DFT results

crystal & symmetry & system & method & remark & result & experiment \\
\hline
Ba2 Cl1 Cu1 O2 & #166 & Pd atom occupying a Cu lattice site, on 1 of 4 sublattice sites & PBE & - & total magnetization of the cell 1 μ_B; largest local magnetic moment (spin contribution) 0.472 μ_B & - \\
orthorhombic PtSi & Pnma & (010) surface, 7.3 Å film & PBE & - & density of electronic states g(E) within roughly 0.4 eV on either side of the Fermi level 0.413 states/eV per atom & - \\
I2 O6 S1 & #15 & - & PBE+D3(BJ) & - & effective mass of electrons 0.86 m₀ & - \\
Ge2 Si2 Ta1 Ti1 & #5 & - & PBEsol & - & density of electronic states g(E) within roughly 0.2 eV on either side of the Fermi level 0.285 states/eV per atom & - \\
WP2 & C2/m & (100) surface, 7.4 Å film & rev-vdW-DF2 & doubtful: it includes the strain energy of another functional's geometry & surface energy per unit area 1.86 J/m^2 & - \\
Pt & - & - & PW91 & - & density of electronic states g(E) within roughly 0.4 eV on either side of the Fermi level 1.565 states/eV per atom; intraband plasma frequency ω$_p$ (isotropic average) 8.419 eV; product of resistivity and electron mean free path, averaged over directions 3.629 10⁻¹⁶ Ω m² & plasma energy = 5.15 eV (Drude fit by eye to infrared optical constants) \\
C1 Hf3 N2(10$\bar{1}$0) surface & #164 & d$_{slab}$ = 8.4 Å & PBEsol & - & work function φ 4.13 eV & - \\
C1 N1 Zr3 & #148 & - & r²SCAN+D3(BJ)-ATM & - & density of electronic states g(E) within roughly 0.4 eV on either side of the Fermi level 0.573 states/eV per atom & - \\
ordered CaHf$_{0.5}$Zr$_{0.5}$S$_3$ & #146 & As atom occupying a S lattice site (site 2 of 2), on 1 of 18 sublattice sites & MACE-MPA-0 (machine-learned potential) & - & ΔE$_{sub}$ 2.15 eV & - \\
Cr1 F3 & #167 & Co atom occupying a Cr lattice site, on 1 of 8 sublattice sites & r2SCAN & - & ΔE$_{sub}$ 3.94 eV & - \\
Bi1 S1 Sb1 Te2 & - & atomically thin sheet & PBE+D3(BJ) & - & electron affinity (EA) 4.42 eV & - \\
ordered Bi$_2$S$_{1.5}$Te$_{1.5}$ & - & As atom occupying a S lattice site (3-fold site) in a sheet, on 1 of 6 sublattice sites & PBE & - & cell parameter a 4.230 angstrom; b 7.378 angstrom; thickness between the outermost atoms 7.383 angstrom; average nearest-neighbor distance at the 3-coordinate dopant site 2.844 angstrom; relative change in area per atom -0.011 % & - \\
Ge3Si3N8 & C2 & - & PET-MAD-S 1.6 (machine-learned potential) & - & volume 10.3 Å³/atom & - \\
bcc Cr(111) surface & - & d$_{slab}$ = 6.5 Å & r²SCAN+rVV10 & doubtful: it includes the strain energy of another functional's geometry & surface energy per unit area 4.17 J/m^2 & Cr (bcc, Im-3m): mean surface energy = 2.2 J/m² \\
Li1 S2 Y1(11$\bar{2}$0) surface & #166 & d$_{slab}$ = 7.7 Å & HSE06@PBE & - & theoretical electronic band gap 3.32 eV & - \\
AlBN2 & Cm & - & PBE & - & cell parameter a 5.705 angstrom; b 2.723 angstrom; c 4.849 angstrom; cell angle beta (conventional cell) 103.7 degrees & - \\
Bi1 Li6 Sb1 & #166 & Ge atom occupying a Bi lattice site, -0.5% (0001) biaxial strain ({111} of the parent cubic lattice), 1 out of 4 replaced & PBE & doubtful & total magnetization of the cell 0.477 μ_B; largest local magnetic moment (spin contribution) 0.064 μ_B & - \\
C1 Ge1 Nb1 Si1(11$\bar{2}$0) surface & #156 & d$_{slab}$ = 3.7 Å & PET-OMAD-S (machine-learned potential) & - & surface energy per unit area 1.35 J/m^2 & - \\
C14 ZrAl$_2$ & #194 & - & PBE & - & volume 17.7 Å³/atom & - \\
ordered MgTe$_{0.25}$Se$_{0.75}$ & #160 & neutral vacant Se site (site 2 of 3), 32-atom supercell, -3% in-plane biaxial strain, (0001)-oriented in the ordered crystal's frame, pure-element reservoirs & PBE & - & energy of formation 4.03 eV & - \\
Al3 As1 In1 N2 P1 & #6 & - & PET-MAD-S 1.6 (machine-learned potential) & - & E$_{form}$ -0.61 eV/atom & - \\
Mg4S3Te & Amm2 & - & PBE & - & reciprocal of the direction-averaged inverse hole effective mass 0.501 m₀; VRH shear modulus G 17.34 GPa; VRH Young's modulus 46.42 GPa; max. Γ phonon freq. (computed cell) 341.2 cm^-1; isotropic Poisson ratio (VRH) 0.339; longitudinal wave speed c$_L$ in a polycrystal 5.227 km s⁻¹ & - \\
Mo1 Re1 S2 Se2 & #11 & atomically thin sheet, 2-layer & PBE+D3(BJ) & - & work function φ 4.20 eV & - \\
Co1 Fe4 Ni2 Pd1 & #38 & neutral vacant Pd site, 32 atoms per supercell, pure elements as reference & PET-OMat-S (machine-learned potential) & - & energy of formation 1.58 eV & - \\